{"formula": "Li2BaAu3", "sg": "Cmcm", "xc": "r2SCAN+rVV10", "elongation of the crystal's equilibrium form": 1.04, "flatness of the Wulff polyhedron": 1.002, "proportion of the equilibrium particle surface occupied by the dominant facet type [%]": 17, "Wulff-shape surface energy Σγ_hkl A_hkl/ΣA_hkl [J/m^2]": 0.78, "E_form (5 nm NP) [eV atom⁻¹]": -0.456, "Wadell sphericity of the Wulff polyhedron": 0.98}
{"formula": "ZrHfPb₂O₆", "sg": "Cm", "case": "(201) surface", "xc": "r²SCAN", "surface energy per unit area [J/m^2]": 1.2}
{"formula": "CsTeSe₃", "sg": "P2₁/c", "case": "(101̄) surface", "xc": "r2SCAN+rVV10", "surface energy per unit area [J/m^2]": 0.3}
{"formula": "Bi₄K₅", "sg": "C2/m", "case": "(201̄) surface", "xc": "r2SCAN+rVV10", "remark": "perhaps lowered by a distortion", "surface energy per unit area [J/m^2]": 0.3}
{"formula": "GeSi₃", "sg": "P4̄m2", "xc": "an optimally tuned hybrid with spin-orbit coupling", "computed bandgap [eV]": 0.9}
{"formula": "SnSc₃C", "sg": "Pm3̄m", "case": "(110) surface", "xc": "PBEsol", "vacuum work function [eV]": 2.6}
{"formula": "W31Ag", "sg": "Fm-3m", "case": "(110) surface", "xc": "r²SCAN", "surface energy per unit area [J/m^2]": 3.4}
{"formula": "orthorhombic MgLiN", "case": "neutral missing Mg atom, under magnesium-rich conditions", "xc": "r²SCAN", "defect formation energy [eV]": 4.0}
{"formula": "Cd₄HgTe₅", "sg": "I4̄m2", "case": "(100) surface", "xc": "r2SCAN+rVV10", "surface energy per unit area [J/m^2]": 0.3}
{"formula": "TaCu₃Se₃S", "sg": "R3m", "xc": "r²SCAN", "magnetic moment per atom [μB per atom]": 0.0}
{"formula": "PtAs", "sg": "P3̄m1", "case": "Ga at an interstitial site", "xc": "r²SCAN", "interstitial gallium binding energy [eV]": -0.31, "volume occupied by a single inserted Ga atom [Å^3]": 7.0, "change in total magnetic moment of the cell on adding one Ga atom [Bohr magnetons]": 0.00}
{"formula": "NdTlS₂", "sg": "R3̄m", "case": "(0001) surface", "xc": "r2SCAN+rVV10", "surface energy per unit area [J/m^2]": 0.3}
{"formula": "SiCCl₃F₃", "sg": "P2₁/c", "case": "(011) surface", "xc": "r²SCAN", "surface energy per unit area [J/m^2]": 0.0}
{"formula": "Rh₃La₂Si₅", "sg": "Ibam", "xc": "r²SCAN", "magnetic moment per atom [μB per atom]": 0.0}
{"formula": "BiSbO4", "sg": "P21/c", "xc": "HSE06", "computed bandgap [eV]": 4.1}
{"formula": "Sc₅GeTe₄", "sg": "I4/m", "case": "(310) surface", "xc": "r²SCAN", "vacuum work function [eV]": 3.5}
{"formula": "ZrCaN₂", "sg": "R3̄m", "xc": "r2SCAN+rVV10", "cell volume per atom [A^3/atom]": 13}
{"formula": "CdZnSb2", "sg": "P212121", "xc": "r²SCAN", "density [g/cc]": 6.50, "energy relative to competing phases [meV per atom]": 22, "atomization energy per atom [eV atom⁻¹]": 1.98}
{"formula": "beta-Mo₂N", "case": "(105) surface", "xc": "r²SCAN", "surface energy per unit area [J/m^2]": 2.4}
{"formula": "CdZr₂N", "sg": "P6₃/mmc", "xc": "r²SCAN", "density [g/cc]": 7.31, "energy relative to competing phases [meV per atom]": -2, "atomization energy per atom [eV atom⁻¹]": 5.39, "density of states at the Fermi level [per eV per atom]": 0.37}
{"formula": "Ga₂PbO₄", "sg": "Ama2", "experiment": "volume 15.07 Å³/atom (diffraction)", "xc": "HSE06", "cell volume per atom [A^3/atom]": 15}
{"formula": "AlGaSb₂", "sg": "R3m", "xc": "r2SCAN+rVV10", "computed minimum direct band gap [eV]": 0.68}
{"formula": "La₄O₄Se₃", "sg": "Amm2", "experiment": "band gap 1.89 eV (diffuse reflectance)", "xc": "HSEsol", "computed bandgap [eV]": 2.3}
{"formula": "Co2TaAl", "sg": "Fm-3m", "xc": "r²SCAN", "density [g/cc]": 10.42, "energy relative to competing phases [meV per atom]": -102, "atomization energy per atom [eV atom⁻¹]": 5.75, "density of states at the Fermi level [per eV per atom]": 0.19}
{"formula": "TbCl₂F", "sg": "C2/c", "xc": "rev-vdW-DF2", "formation energy [eV atom⁻¹]": -3.1}
{"formula": "Zr5Sn3C", "sg": "P63/mcm", "case": "(11-20) surface", "xc": "PBEsol", "surface energy per unit area [J/m^2]": 1.6}
{"formula": "In₂MgN₂", "sg": "R3̄m", "xc": "HSE06 with spin-orbit coupling", "Eg,dir − Eg (HSE06+SOC) [eV]": 0.07, "decrease in the HSE06 bandgap on including SOC [eV]": 0.00}
{"formula": "Cu2CdSiTeS3", "sg": "Cm", "case": "(010) surface", "xc": "the study of adsorption in HSE06 (starting from r2SCAN's structures)", "remark": "at this coverage", "E_ads(H) from HSE06 [eV]": 0.87}
{"formula": "Al₂Ca₃O₆", "sg": "R3", "experiment": "Al2Ca3O6 (Pa-3): formation enthalpy -3600 kJ/mol (298 K)", "xc": "HSE06", "formation energy [eV atom⁻¹]": -3.1}
{"formula": "Mg₃Ca₄H₁₄", "sg": "P6̄2m", "xc": "r²SCAN", "density [g/cc]": 1.79, "energy relative to competing phases [meV per atom]": 1, "atomization energy per atom [eV atom⁻¹]": 2.70}
{"formula": "TaTiSi", "sg": "I4/mmm", "xc": "r²SCAN", "cell volume per atom [A^3/atom]": 16}
{"formula": "WO₃", "sg": "P2₁/c", "case": "neutral missing O atom", "xc": "r²SCAN", "change in net magnetic moment per vacancy [Bohr magnetons]": 0.00}